We ran DFT-PBE on InGaSb2 (P3m1) (-1.5% uniaxial strain along [1-100]) and found that its unit cell dimension a is 4.488 Å, its c is 7.494 Å, its theoretical density is 5.384 g/cm^3, its mean nearest-neighbour distance is 2.736 Å, its shortest In–neighbor distance in the first coordination shell is 2.811 Å and its distance from indium to the furthest atom in its first coordination sphere is 2.871 Å. When a sheet of WMoTe4 is calculated with DFT (r2SCAN), the electron affinity is 3.8 eV. When Ge2C3 (R3m) is calculated with DFT (LDA), the mean density of states in a window of roughly ±0.2 eV centred on EF is 0.128 states/eV per atom. When rock-salt carborundum (Fm-3m, cubic) is calculated with PW91, the mean density of states in a window of roughly ±0.2 eV centred on EF is 0.151 states/eV per atom, the average electron speed at the Fermi level is 5.019 10⁵ m/s and the ΔE relative to the ZB phase is 765.4 meV/atom. We ran SevenNet-0 (machine-learned potential) on hafnium(IV) oxide (Pca21, orthorhombic) (+2% biaxial strain in the (001) plane) and found that its average volume per atom is 12 Å^3/atom. Experiment gives unstrained HfO2 (P21/c) a volume of 11.53 Å³/atom (diffraction). We ran MACE-MPA-0+D3(BJ) (machine-learned potential) on O8 Ti3 V1 (Cm, monoclinic) (-3% biaxial strain in the (001) plane) and found that its average volume per atom is 12 Å^3/atom. When WTaSi4 (Pmma) is calculated with SevenNet-0 (machine-learned potential), the average volume per atom is 14 Å^3/atom. When Al1 B1 Bi1 Pd6 (P-6, hexagonal) is calculated with PET-OMat-S (machine-learned potential), the ΔEf is -0.4 eV per atom. We ran DFT (r2SCAN) on WC-type molybdenum monophosphide and found that its ΔEf is -0.7 eV per atom. When B2 Co1 Fe1 (Pmc21, orthorhombic) (-2.4% biaxial strain in the (001) plane) is calculated with PET-OMat-S (machine-learned potential), the average volume per atom is 8 Å^3/atom. When Ga2 S1 Se1 (P-6m2, hexagonal) is calculated with PET-OMat-S+D3(BJ) (machine-learned potential), the B0 is 33 GPa. We ran DFT-PBEsol on Zn6Te5S (P31m) and found that its directional harmonic mean hole mass ⟨1/mh*⟩⁻¹ is 0.238 m0. We ran SevenNet-l3i5 (machine-learned potential) on a sheet of CrCl3 (+3% biaxial strain in its plane) and found that its lowest zone-centre optic mode frequency (negative when imaginary) is 105.1 cm^-1. When a two-dimensional crystal of S2 Se1 Sn4 Te1 (on the lattice of Ge4S2SeTe) is calculated with hybrid DFT (HSE06) (remark: doubtful), the ionization potential (IP) is 4.5 eV. We ran DFT-PBEsol on Ge1 Mn2 Mo1 O7 (Cm, monoclinic) (-1% biaxial strain in the (001) plane) and found that its net spin moment is 0.9 μ_B/atom. We ran DFT (LDA) on germanium carbide (P63/mmc, hexagonal) and found that its calculated energy band gap is 0.2 eV. When Ag2SeBr6 (Fm-3m) is calculated with SevenNet-0 (machine-learned potential), the ΔEf is -0.1 eV per atom. When Cd2TeSe (P-4m2) (-3.6% biaxial strain in the (110) plane, other dimensions held) is calculated with mBJ, the directional harmonic mean hole mass ⟨1/mh*⟩⁻¹ is 0.349 m0. When a sheet of MoSSe (+3% biaxial strain in its plane) is calculated with DFT (r2SCAN), the mean nearest-neighbour distance is 2.467 Å, the thickness d from the bottommost to the topmost atom is 3.313 Å, the shortest Se–neighbor distance in the first coordination shell is 2.543 Å and the distance from selenium to the furthest atom in its first coordination sphere is 2.561 Å. We ran DFT (r2SCAN) on In2 N1 P1 (P3m1, trigonal) and found that its average volume per atom is 20 Å^3/atom. We ran DFT-PBEsol on As2 In4 P1 Sb1 (Cm, monoclinic) (-1.5% biaxial strain in the (001) plane) and found that its average volume per atom is 28 Å^3/atom. When zinc-blende indium monophosphide (+3% biaxial strain in the (001) plane) is calculated with Vashishta (force field), the lowest zone-centre optic mode frequency (negative when imaginary) is 294.9 cm^-1. When GeGa2Te4 (R3m) (-0.8% biaxial strain in the (0001) plane) is calculated with rev-vdW-DF2, the average volume per atom is 27 Å^3/atom. We ran rev-vdW-DF2 on Mo1 Re1 Se4 (P-6m2, hexagonal) and found that its mean density of states in a window of roughly ±0.2 eV centred on EF is 0.589 states/eV per atom, its spin polarization around the Fermi energy is 9.99 % and its largest single-site spin moment (m_max) is 0.302 μ_B. When Al2 In4 N3 P3 (Cm, monoclinic) is calculated with DFT-PBE, the mean density of states in a window of roughly ±0.4 eV centred on EF is 0.107 states/eV per atom. When Ba2 O6 Ru1 Ti1 (P4/mmm, tetragonal) (-1.5% biaxial strain in the (001) plane, other dimensions held) is calculated with DFT (LDA) (remark: doubtful), the largest single-site spin moment (m_max) is 0.000 μ_B. We ran DFT (r2SCAN) on F3 Hg1 Ni1 (Pm-3m, cubic) and found that its ΔEf is -1.7 eV per atom. We ran DFT-PBEsol on Pt3 Sb2 Zn3 (Pmm2, orthorhombic) (at 4 GPa) and found that its mean density of states in a window of roughly ±0.2 eV centred on EF is 0.389 states/eV per atom. When MgTiO3 (I4/mcm) (at 2 GPa) is calculated with DFT-PBE, the average volume per atom is 11 Å^3/atom. When MgTiO3 (R-3) at ambient pressure is measured, the volume is 10.25 Å³/atom (diffraction). When Fe5 Ni1 Te6 (P-3m1, trigonal) is calculated with DFT (LDA) (remark: doubtful: it relaxed to a cell whose proportions differ from the given one's by over 8%), the net spin moment is 0.0 μ_B/atom. We ran DFT-PBEsol on epsilon-elemental iron (remark: doubtful) and found that its mean density of states in a window of roughly ±0.2 eV centred on EF is 1.179 states/eV per atom and its average electron speed at the Fermi level is 3.787 10⁵ m/s. We ran GFN1-xTB (tight binding) on anatase TiO2 (I41/amd) (-2.25% uniaxial strain along [001]) and found that its lowest zone-centre optic mode frequency (negative when imaginary) is 44.23 cm^-1.